Computed values

At the PBE+D3(BJ) level, W2Mo2S7Se (Cm) (+1% uniaxial strain along [001]) shows a lattice parameter a of 24.97 Å, a unit cell dimension b of 3.161 Å, a c-axis lattice parameter of 5.537 Å, a theoretical density of 6.724 g/cm^3, a mean nearest-neighbour distance of 2.414 Å and a shortest S nearest-neighbour distance of 2.400 Å.

According to PBEsol, Hf2TiO6 (P-3m1) (at 10 GPa) has a lattice parameter a of 3.487 Å, a c-axis lattice parameter of 8.392 Å, a theoretical density of 9.411 g/cm^3, a mean nearest-neighbour distance of 2.082 Å, a shortest Ti nearest-neighbour distance of 1.998 Å and a maximum first-shell bond length around titanium of 2.100 Å.

According to PBE, Cd2Sc2InGaO8 (C2/m) has a lattice parameter a of 10.99 Å, a unit cell dimension b of 6.427 Å, a c-axis lattice parameter of 6.399 Å, a theoretical density of 5.577 g/cm^3, a mean nearest-neighbour distance of 2.106 Å and a lattice angle β of the conventional cell of 124.2 degrees.

At the PBEsol level, SnGe4Te5 (Cm) (+1.2% uniaxial strain along [100]) shows a lattice parameter a of 7.529 Å, a unit cell dimension b of 4.206 Å, a c-axis lattice parameter of 17.36 Å, a theoretical density of 6.376 g/cm^3, a mean nearest-neighbour distance of 2.848 Å and a shortest Te nearest-neighbour distance of 2.819 Å.

At the PBE level, ordered Mo0.5W0.5O3 (P4mm) (-1.2% uniaxial strain along [110]) shows a lattice parameter a of 5.296 Å, a c-axis lattice parameter of 4.106 Å, a theoretical density of 5.419 g/cm^3, a shortest O nearest-neighbour distance of 1.711 Å and an average transverse strain of 0.440 %.

According to PBE, In3NPAs (Cm) (+1.6% uniaxial strain along [001]) has a lattice parameter a of 13.45 Å, a unit cell dimension b of 4.018 Å, a c-axis lattice parameter of 5.772 Å, a theoretical density of 5.473 g/cm^3, a mean nearest-neighbour distance of 2.350 Å and a shortest P nearest-neighbour distance of 2.558 Å.

According to PBEsol, TaNbCN (P3m1) (+2.4% biaxial strain in the (11-20) plane) has a lattice parameter a of 3.279 Å, a c-axis lattice parameter of 5.991 Å, a theoretical density of 9.177 g/cm^3, a mean nearest-neighbour distance of 2.046 Å, a shortest Nb nearest-neighbour distance of 2.061 Å and a maximum first-shell bond length around niobium of 2.123 Å.

When MoO2 (distorted rutile, P21/c) is measured, the density is 6.47 g/cm³. According to r2SCAN+D3(BJ), molybdenum(IV) oxide (Fd-3m) has a lattice parameter a of 8.161 Å, a theoretical density of 6.255 g/cm^3, a mean nearest-neighbour distance of 2.040 Å and a minimum distance from Mo to any other atom of 2.040 Å.

According to PBE, Pd3Ag3Sn2 (Pmm2) (+1% biaxial strain in the (001) plane) has a lattice parameter a of 4.783 Å, a unit cell dimension b of 5.986 Å, a c-axis lattice parameter of 4.987 Å, a theoretical density of 10.24 g/cm^3, a mean nearest-neighbour distance of 2.846 Å and a shortest Sn nearest-neighbour distance of 2.827 Å.

At the PBE+U level, MgAg2NiF7 (Imma) shows a lattice parameter a of 7.269 Å, a unit cell dimension b of 10.65 Å and a c-axis lattice parameter of 7.421 Å.

According to PBE+U, Eu3Sb2As2 (Fdd2) has a lattice parameter a of 15.13 Å, a unit cell dimension b of 18.62 Å and a c-axis lattice parameter of 6.201 Å.

At the PBE level, Co9Cu (Amm2) shows a lattice parameter a of 4.045 Å, a unit cell dimension b of 12.51 Å, a c-axis lattice parameter of 4.330 Å, a theoretical density of 9.006 g/cm^3 and a mean nearest-neighbour distance of 2.479 Å.

At the PBE level, TiW2Ta2 (Cm) shows a lattice parameter a of 13.36 Å, a unit cell dimension b of 4.567 Å, a c-axis lattice parameter of 2.813 Å, a theoretical density of 15.18 g/cm^3, a mean nearest-neighbour distance of 2.763 Å and a lattice angle β of the conventional cell of 97.69 degrees.

As measured, VNi2 (Immm) has a = 2.559, b = 3.549, c = 7.641 Å (diffraction, on the paper's own axes). At the r2SCAN level, Pt2Mo-type VNi2 (Immm) shows a lattice parameter a of 2.506 Å, a unit cell dimension b of 3.533 Å, a c-axis lattice parameter of 7.542 Å, a theoretical density of 8.372 g/cm^3, a mean nearest-neighbour distance of 2.496 Å and a shortest V nearest-neighbour distance of 2.502 Å.

According to PBE, MnNi3 (P4/mmm) (-1.6% uniaxial strain along [001]) has a lattice parameter a of 2.529 Å, a c-axis lattice parameter of 6.972 Å, a theoretical density of 8.605 g/cm^3, a mean nearest-neighbour distance of 2.492 Å, a shortest Ni nearest-neighbour distance of 2.487 Å and a maximum first-shell bond length around nickel of 2.529 Å.

At the PBE level, NaNbF3 (Pm-3m) (at 12 GPa) shows a lattice parameter a of 4.103 Å, a theoretical density of 4.157 g/cm^3, a mean nearest-neighbour distance of 2.221 Å and an average nearest-neighbor distance at the 12-coordinate Na site of 2.901 Å.

According to PBE, Rb2Sn2H5Br (P4/mmm) (at 1 GPa) has a lattice parameter a of 4.522 Å, a c-axis lattice parameter of 10.43 Å, a theoretical density of 3.841 g/cm^3, a mean nearest-neighbour distance of 2.452 Å, a shortest Sn nearest-neighbour distance of 2.036 Å and a maximum first-shell bond length around tin of 2.263 Å.

In the lab, Au (Fm-3m) shows a = 4.079 Å (fcc, 298 K, X-ray diffraction) and a density of 19.3 g/cm³ (native gold). According to LDA, fcc gold has a lattice parameter a of 4.045 Å, a theoretical density of 19.77 g/cm^3 and a mean nearest-neighbour distance of 2.860 Å.

According to r2SCAN, Ti3Nb3C4 (P-3m1) (at 2.5 GPa) has a lattice parameter a of 3.090 Å, a c-axis lattice parameter of 15.31 Å, a theoretical density of 6.168 g/cm^3, a mean nearest-neighbour distance of 2.130 Å, a shortest Ti nearest-neighbour distance of 2.072 Å and a maximum first-shell bond length around titanium of 2.202 Å.

According to LDA, Nb2CN (R-3m) has a lattice parameter a of 3.109 Å, a c-axis lattice parameter of 30.42 Å, a theoretical density of 8.287 g/cm^3, a mean nearest-neighbour distance of 2.188 Å, a shortest Nb nearest-neighbour distance of 2.181 Å and a maximum first-shell bond length around niobium of 2.211 Å.

Experimentally, CdTe (F-43m) has a = 6.48 Å (β, cubic) and a density of 5.86 g/cm³ (300 K). According to PBEsol, zinc-blende cadmium(II) telluride (F-43m) has a lattice parameter a of 6.493 Å, a theoretical density of 5.823 g/cm^3, a mean nearest-neighbour distance of 2.812 Å, a shortest Te nearest-neighbour distance of 2.812 Å and a maximum first-shell bond length around tellurium of 2.812 Å.

According to PBE, WTi2SnS8 (C2/m) (-1% uniaxial strain along [001]) has a lattice parameter a of 11.75 Å, a unit cell dimension b of 6.929 Å, a c-axis lattice parameter of 7.373 Å, a theoretical density of 4.264 g/cm^3, a mean nearest-neighbour distance of 2.436 Å and a shortest Ti nearest-neighbour distance of 2.427 Å.

According to rev-vdW-DF2, ordered PdSe0.5S1.5 (Pc) has a lattice parameter a of 7.370 Å, a unit cell dimension b of 5.595 Å, a c-axis lattice parameter of 5.685 Å, a theoretical density of 5.498 g/cm^3, a mean nearest-neighbour distance of 2.240 Å and a lattice angle β of the conventional cell of 90.58 degrees.

According to PBE, FePtGe2 (P2_1) (-2.4% biaxial strain in the (001) plane) has a lattice parameter a of 4.675 Å, a unit cell dimension b of 4.597 Å, a c-axis lattice parameter of 5.530 Å, a theoretical density of 11.07 g/cm^3, a mean nearest-neighbour distance of 2.444 Å and a shortest Fe nearest-neighbour distance of 2.428 Å.

In experiments on unstrained CuInO2 (3-layer polytype, R-3m), a = 3.29, c = 17.39 Å (powder). At the PBEsol level, delafossite copper indium oxide (R-3m) (+0.5% biaxial strain in the (10-10) plane) shows a lattice parameter a of 3.302 Å, a c-axis lattice parameter of 17.39 Å, a theoretical density of 6.350 g/cm^3, a mean nearest-neighbour distance of 1.919 Å, a shortest O nearest-neighbour distance of 1.830 Å and a maximum first-shell bond length around oxygen of 1.830 Å.

According to PBEsol, In5AlP6 (Cm) (-1% uniaxial strain along [001]) has a lattice parameter a of 17.96 Å, a unit cell dimension b of 4.110 Å, a c-axis lattice parameter of 8.138 Å, a theoretical density of 4.468 g/cm^3, a mean nearest-neighbour distance of 2.477 Å and a shortest P nearest-neighbour distance of 2.373 Å.

According to r2SCAN, MoSiC2 (P3m1) (+1.5% biaxial strain in the (0001) plane) has a lattice parameter a of 3.164 Å, a c-axis lattice parameter of 10.88 Å, a theoretical density of 5.211 g/cm^3, a mean nearest-neighbour distance of 1.941 Å, a shortest Mo nearest-neighbour distance of 1.978 Å and a maximum first-shell bond length around molybdenum of 2.128 Å.

At the PBE level, SnSi2O6 (C2) (-0.5% uniaxial strain along [100]) shows a lattice parameter a of 9.316 Å, a unit cell dimension b of 4.967 Å, a c-axis lattice parameter of 5.776 Å, a theoretical density of 3.366 g/cm^3, a mean nearest-neighbour distance of 1.669 Å and a shortest Si nearest-neighbour distance of 1.630 Å.

According to PBE+U, NaCoS2O8 (Pnnm) has a lattice parameter a of 4.675 Å, a unit cell dimension b of 9.983 Å and a c-axis lattice parameter of 6.804 Å.

At the PBE level, MnFe2Ni3 (P4/mmm) shows a lattice parameter a of 2.519 Å, a c-axis lattice parameter of 10.74 Å, a theoretical density of 8.346 g/cm^3 and a mean nearest-neighbour distance of 2.519 Å.

According to PBEsol, Ba2NbSnO6 (P4/mmm) (-0.75% biaxial strain in the (001) plane) has a lattice parameter a of 4.117 Å, a c-axis lattice parameter of 8.338 Å, a theoretical density of 6.841 g/cm^3, a mean nearest-neighbour distance of 2.207 Å and a lattice strain perpendicular to the (001) planes of 0.224 %.

At the LDA level, ordered GeS0.5Te0.5 (Cm) shows a lattice parameter a of 7.057 Å, a unit cell dimension b of 3.957 Å, a c-axis lattice parameter of 6.757 Å, a theoretical density of 5.687 g/cm^3, a mean nearest-neighbour distance of 2.581 Å and a lattice angle β of the conventional cell of 109.3 degrees.